Computed values

compound; space group; system; experiment; functional; remark; result
zuktamrurite (FeP2); -; -; formation enthalpy = -42 kcal/mol (298 K); r2SCAN; -; formation energy per atom -0.4 eV per atom
LuAgCd2Se4; P3m1; temperature: 300, bands: hse06, carriers: electrons, doping: 19; -; phonons at Γ and the response to a field (r2SCAN+rVV10); -; "low-frequency dielectric constant used as input to AMSET 12.1; effective polar optical phonon energy 22 meV"
NbSbHS2; #187; -; -; vdW-DF-cx; -; volume 18 A^3/atom
Au2Pt3ZrLi4; #123; -; -; r2SCAN; -; "⟨ε_2^inter⟩ (λ = 800–2500 nm) 36.1; average C_abs/V of a small sphere in water (λ = 700–1350 nm) 5.4 μm² per μm³; average C_abs/V of a small sphere in water (λ = 400–700 nm) 19.5 μm² per μm³"
Zr2NH2; #164; -; -; phonons alone in r2SCAN, at 300 K; -; electron mean free path λ at 300 K (r2SCAN) 5.7 nm
CdOHBr; #160; -; -; the Wannier-Mott model (on r2SCAN's masses and permittivity); by the Wannier-Mott model; computed exciton binding energy included in the optical gap 0.19 eV
WTa2Bi2K2O12; #148; -; -; r2SCAN; -; magnetic moment per atom 0.0 Bohr magnetons per atom
rock salt ScS; -; compare: structure; -; RPBE against the same structure; -; RPBE energy relative to the lower-energy structure reported for its trial 19 meV/atom
PtTe; #166; wavelength: 633, thickness: 10; -; r2SCAN+rVV10; -; "minimum ħω_p over polarizations 5.08 eV; middle principal plasma frequency normalised by the highest 1; 633 nm reflectivity 60 %; −ε_1/ε_2 at 633 nm 0.16; lightness index L* 83; a* (redness/greenness) -2"
InBi2NaO6; #146; temperature: 300; -; Boltzmann equation in PET-MAD, on a structure that the potential relaxed and DFT didn't; -; "proportion of lattice thermal conductivity due to interband phonon tunnelling at 300 K (Boltzmann transport, machine-learned interatomic potential) 11 %; proportion of heat-carrying phonon scattering due to 4-phonon interactions at 300 K (Peierls-Boltzmann equation, machine-learning force field) 5 %; MLIP-BTE mean free path Λ_50 at 50% thermal conductivity accumulation at 300 K 35.1 nm"
LuOI; #63; -; -; r2SCAN+D4; -; magnetic moment per atom 0.0 Bohr magnetons per atom
FeAgLi2F6; #146; -; -; r2SCAN+U; -; volume 11 A^3/atom
Co3In2S2; R-3m; -; volume = 15.93 Å³/atom (diffraction); r2SCAN; -; volume 16 A^3/atom
PtO2; #227; -; -; G0W0@r2SCAN; -; energy difference between the lowest direct and fundamental quasiparticle gaps (G₀W₀, r²SCAN starting point) 0.00 eV
BeCaSi; #129; -; -; r2SCAN; -; "crystal density 2.36 g/cm^3; energy above the lowest-energy combination of other phases 78 meV/atom; E_coh per atom 3.87 eV per atom; density of states at the Fermi energy 0.09 per eV per atom"
ScTi2N3; I4/mmm; -; -; r2SCAN; -; "crystal density 5.03 g/cm^3; energy above the lowest-energy combination of other phases 26 meV/atom; E_coh per atom 6.63 eV per atom; density of states at the Fermi energy 0.35 per eV per atom"